Calculated properties

Compound & Symmetry & Method & Remark & V/N [Å3/atom] & lab value \\
\hline
BaCaPt3Cu & R3m & LDA & - & 18 & - \\
Mo2Ru5Cu & Amm2 & PBEsol & - & 14 & - \\
YScIn4N6 & C2/m & PET-MAD-S 1.6 (machine-learned potential) & - & 13 & - \\
ordered AlAs0.8P0.2 & I-4 & HSE06 & - & 22 & - \\
MgAgLa4HgSn & Pmmm & PET-OMAD-S (machine-learned potential) & doubtful: it relaxed to a cell whose proportions differ from the given one's by over 8% & 28 & - \\
NiAg2Cu4 & Cm & r²SCAN & - & 13 & - \\
Na2AgAsS4 & I-4 & PBEsol & - & 23 & - \\
Co2PdPtNi8 & C2/m & EAM (force field) & - & 11 & - \\
ordered Hf0.5Zr0.5Pt8 & C2/m & r²SCAN & - & 16 & - \\
Zr2GaN & R-3m & r²SCAN & - & 16 & - \\
MoIr & Pmma & r²SCAN & - & 15 & - \\
WHfTe2S2 & Cm & r2SCAN+rVV10 & - & 24 & - \\
ZnSnAsSb & Cc & PBEsol & - & 28 & - \\
K2NaScF6 & I4/m & PET-OMat-S (machine-learned potential) & - & 16 & K2NaScF6 (Fm-3m): volume 15.20 Å³/atom (diffraction) \\
K2AgVS4 & Fddd & PBEsol & - & 25 & volume 26.18 Å³/atom (diffraction) \\
Ba3In2Ge4 & C2/m & r2SCAN+SOC & - & 29 & - \\
BaSn2Te3 & Pmc2_1 & r²SCAN & - & 36 & - \\
Ca3Ni7Si2 & R-3m & r²SCAN & - & 15 & - \\
AlGa2Se3 & P-1 & PET-OMat-S+D3(BJ) (machine-learned potential) & - & 25 & - \\
TaWS4 & Pmma & HSE06+D3(BJ) & - & 18 & - \\
Ta2CoAl3 & R-3m & BEEF-vdW & - & 15 & - \\
Cd3Zn2Te5 & Cm & PET-OMAD-S (machine-learned potential) & - & 32 & - \\
MgPbS2 & C2/m & r²SCAN & - & 22 & - \\
Na3AgAu2C6 & C2/m & r2SCAN+rVV10 & - & 18 & - \\